{"compound": "Th2N2BrCl", "space_group": "P21/m, monoclinic", "system": "-3% biaxial strain in the (001) plane", "method": "DFT-r2SCAN", "remark": "doubtful", "directionally averaged hole effective mass (harmonic mean) [m0]": 1.135}
{"compound": "ZrAl5C6", "space_group": "C2/m, monoclinic", "method": "PW91", "mean atomic volume [Å^3/atom]": 10.6}
{"compound": "yttrium niobate", "space_group": "P21/c, monoclinic", "method": "DFT-r2SCAN", "directionally averaged hole effective mass (harmonic mean) [m0]": 3.637}
{"compound": "MgS", "space_group": "P63mc", "method": "DFT-PBE", "mean atomic volume [Å^3/atom]": 23.1, "observed": "MgS (Fm-3m): volume = 17.61 Å³/atom (diffraction)"}
{"compound": "CuPt-type InGaAs2", "system": "-1% biaxial strain in the (0001) plane", "method": "DFT-HSE06", "calculated E_g (direct) [eV]": 0.243, "observed": "Ga0.5In0.5As (alloy, F-43m): band gap = 0.72 eV (polycrystal, 300 K, direct, n = 5e16 to 2.5e18 cm-3, photoconductivity)"}
{"compound": "lead sesquioxide", "space_group": "P21/c, monoclinic", "method": "HSEsol", "calculated VBM–CBM gap [eV]": 1.94}
{"compound": "trigonal tellurium", "space_group": "P3121, trigonal", "method": "PBE+D3(BJ)", "mean atomic volume [Å^3/atom]": 32.0, "observed": "volume = 33.77 Å³/atom (diffraction)"}
{"compound": "PtSTe", "space_group": "Cm, monoclinic", "method": "WC", "density of electronic states g(E) within roughly 0.4 eV on either side of the Fermi level [states/eV per atom]": 0.306}
{"compound": "WMoS4", "space_group": "Pm, monoclinic", "method": "PBE+D3(BJ)", "mean atomic volume [Å^3/atom]": 17.6}
{"compound": "TaCuIrCo", "space_group": "Pmmm, orthorhombic", "method": "revPBE", "remark": "doubtful", "density of electronic states g(E) within roughly 0.2 eV on either side of the Fermi level [states/eV per atom]": 0.213}
{"compound": "InAl5P3As3", "space_group": "Cm, monoclinic", "method": "PET-MAD-S 1.6 (machine-learned potential)", "remark": "without LO-TO splitting", "ω_max(Γ) [cm⁻¹]": 430}
{"compound": "Ni4Pt2Si3", "space_group": "Amm2, orthorhombic", "system": "+1% uniaxial strain along [010]", "method": "DFT-r2SCAN", "density of electronic states g(E) within roughly 0.2 eV on either side of the Fermi level [states/eV per atom]": 0.227}
{"compound": "In6P2AsSb3", "space_group": "Pmm2, orthorhombic", "method": "DFT-r2SCAN", "Hill-averaged shear modulus G_H [GPa]": 25.78, "Hill-averaged Young's modulus [GPa]": 66.41, "Poisson's ratio ν_H in the Hill approximation": 0.288, "hardness (Vickers, empirical estimate) [GPa]": 3.893, "longitudinal sound velocity v_l (polycrystalline) [km s⁻¹]": 4.016, "transverse acoustic velocity v_T in polycrystalline form [km s⁻¹]": 2.192}
{"compound": "silica", "space_group": "I41/amd, tetragonal", "method": "DFT-PBE", "elastic constant C33 [GPa]": 344.5, "elastic constant C44 [GPa]": 164.1}
{"compound": "RbZrBr3", "space_group": "P63/mmc", "system": "+4.5% shear strain between [1-100] and [11-20]", "method": "AM05", "density of electronic states g(E) within roughly 0.2 eV on either side of the Fermi level [states/eV per atom]": 0.471}
{"compound": "MnPtCo6", "space_group": "P4/mmm, tetragonal", "system": "on the lattice of MnFeCo6", "method": "DFT (LDA)", "spin polarization near the Fermi level [%]": -7.15}